optB88-vdW predicts that a (010) thin film of AgIn5 (~13 Å thick, outermost In replaced by Ga) (remark: doubtful) has a density of states within about 0.2 eV of the Fermi level of 0.434 states/eV per atom.

PBEsol+DMFT predicts that iridium replacing cobalt (Ir_Co) (site 7 of 7) in Fe5Co7 [No. 156] (dopant: Ir, 14.3%) has a largest instantaneous moment of a d shell of 2.243 μB.

r²SCAN+rVV10 predicts that Mg2AgInSe4 (010) [No. 8] (d_slab = 6.4 Å) has an electron affinity of 4.17 eV.

r2SCAN predicts that a neutral silver vacancy (V_Ag) in K4Ag2SbBi [No. 38] (relative to the pure elements, supercell of 32 atoms) (remark: doubtful) has a formation energy of 0.93 eV.

PBEsol+DMFT predicts that Co2Pt2Ni3 [No. 12] has a largest lasting moment of a d shell in the paramagnet of 1.179 μB, a largest instantaneous moment of a d shell of 1.750 μB and a mass enhancement of the quasiparticles of 2.390.

r2SCAN gives AgHg2InSe2S2 [No. 42] a volume of 27.0 Å³ per atom.

PBEsol+D3(BJ) gives phosphorus replacing oxygen (P_O) (next to 1 Te) in gamma-tellurium dioxide [No. 19] (1 out of 16) a calculated gap between filled and empty levels of 0.543 eV.

PBEsol predicts that a neutral platinum vacancy (V_Pt) in Mg3Pt2Au [No. 123] (relative to the pure elements, supercell of 54 atoms) has a formation energy of 1.82 eV.

PBEsol predicts that a neutral magnesium vacancy (V_Mg) (11-fold site) in Mg4Au2Sn [No. 166] (28 atoms/cell) has a density of states within about 0.4 eV of the Fermi level of 0.362 states/eV per atom.

PET-MAD-S 1.6 (machine-learned potential) gives Lu4Se3S [No. 221] a transverse speed of sound in a polycrystal of 2.001 km/s and an elastic Debye temperature of 239.9 K.

HISS gives Hf3NbN4 (11-20) [No. 166] (d_slab = 4.7 Å) (remark: doubtful: it includes the strain energy of another functional's geometry) a surface energy of 2.98 J/m².

r²SCAN+SOC predicts that the (010) surface of Sr3Mg2Au3Sn [Amm2] (6.7 Å film) has a calculated band gap of 0.00 eV.

HISS predicts that cobalt phosphosulfide (001) [No. 14] (d_slab = 13.3 Å) (remark: doubtful: it includes the strain energy of another functional's geometry) has a surface energy of 1.24 J/m².

r²SCAN+rVV10 predicts that NaTl2AlF6 [No. 225] has a volume of 14.0 Å³ per atom.

BEEF-vdW predicts that a neutral selenium vacancy (Vac_Se) (next to 2 Hf and 1 V) in a sheet of HfTiV2Se8 (36 atoms/cell) has a density of states within about 0.4 eV of the Fermi level of 0.460 states/eV per atom, a spin polarisation near the Fermi level of 44.03 % and a largest spin moment on one atom of 1.332 μB.

r²SCAN+D3(BJ) gives silicon phosphide [No. 160] a calculated band gap of 0.45 eV. Measurements on SiP (Cmc21) find a band gap of 1.71 eV.